GGA-PBEsol predicts that Ag2 Ca1 Se4 Si1 in I-42m (remark: without LO-TO splitting) has a highest-frequency Γ mode without LO–TO splitting of 400 cm^-1. r²SCAN gives ferroelectric lithium niobate in R3c (uniaxial [0001] strain of +2.4%) (remark: without LO-TO splitting) a highest-frequency Γ mode without LO–TO splitting of 883 cm^-1. Measurements on unstrained LiNbO3 (R-3) find a highest zone-centre phonon of 738 cm⁻¹ (powder, Raman scattering). r²SCAN predicts that SiC in P42/mnm (remark: without LO-TO splitting) has a highest-frequency Γ mode without LO–TO splitting of 927 cm^-1. When SiC (3-layer polytype, F-43m) is measured, the highest zone-centre phonon is 795 cm⁻¹ (Raman). PET-OMat-S (machine-learned potential) gives Al1 Cu1 Sc4 Te8 in P-42m (with the lattice vectors of CuIn4AlTe8) (remark: without LO-TO splitting) a highest-frequency Γ mode without LO–TO splitting of 296 cm^-1. PET-OMat-S (machine-learned potential) gives AlAu3 in Pm-3m (remark: without LO-TO splitting) a highest-frequency Γ mode without LO–TO splitting of 149 cm^-1. r²SCAN predicts that rock-salt zirconium carbide (uniaxial [111] strain of +2%) (remark: without LO-TO splitting) has a highest-frequency Γ mode without LO–TO splitting of 406 cm^-1. As measured, unstrained ZrC (Fm-3m) has a zone-centre TO phonon of 13 THz (zone-centre optical mode, TO and LO not distinguished). r²SCAN gives Lu2 Se4 Sr1 in Fd-3m (remark: without LO-TO splitting) a highest-frequency Γ mode without LO–TO splitting of 201 cm^-1. CHGNet 0.3.0 (machine-learned potential) gives W2NiAl3 in R-3m (-4.5% uniaxial strain along [0001]) (remark: without LO-TO splitting) a highest-frequency Γ mode without LO–TO splitting of 528 cm^-1. SevenNet-l3i5 (machine-learned potential) predicts that famatinite Cu3SbS4 in I-42m (remark: without LO-TO splitting) has a highest-frequency Γ mode without LO–TO splitting of 306 cm^-1. Measurements on Cu3SbS4 (I-42m) find a highest zone-centre phonon of 344 cm⁻¹ (film, Raman). r²SCAN+D3(BJ) gives Pt2 S1 Se5 Zr1 in P3m1 (remark: without LO-TO splitting) a highest-frequency Γ mode without LO–TO splitting of 317 cm^-1. HISS gives In4 N2 P1 Sb1 in Pm (remark: without LO-TO splitting) a highest-frequency Γ mode without LO–TO splitting of 536 cm^-1. HSE gives titanium nitride in P-62m (remark: without LO-TO splitting) a highest-frequency Γ mode without LO–TO splitting of 764 cm^-1. r²SCAN gives As2 Bi1 Ga1 In2 in Cm (remark: without LO-TO splitting) a highest-frequency Γ mode without LO–TO splitting of 242 cm^-1. r²SCAN gives S1 Se1 Zn2 in P-4m2 (remark: without LO-TO splitting) a highest-frequency Γ mode without LO–TO splitting of 319 cm^-1. rVV10 gives GaCl3 in P-1 (at 3 GPa) (remark: without LO-TO splitting) a highest-frequency Γ mode without LO–TO splitting of 427 cm^-1. GGA-PBEsol predicts that B1 O4 Sb1 in F-43m (remark: without LO-TO splitting) has a highest-frequency Γ mode without LO–TO splitting of 1119 cm^-1.